Computed values

[r2SCAN+D3(BJ)] trigonal In2Al2STe3 in No. 156, (0001) biaxial strain, ε = -1%: electron band mass = 0.21 m0
[DFT (r2SCAN)] orthorhombic Ba2In2O5, (001) biaxial strain, ε = -0.5%: cell parameter a = 16.62 Å, length of lattice vector b = 6.116 Å, unit-cell parameter c = 6.014 Å, crystal density = 6.347 g/cm3, average nearest-neighbor distance ⟨dNN⟩ = 2.214 Å, min. O–1NN distance = 2.040 Å [measured: Ba2In2O5 (Ima2): a = 16.754, b = 6.105, c = 5.973 Å (diffraction, on the paper's own axes)]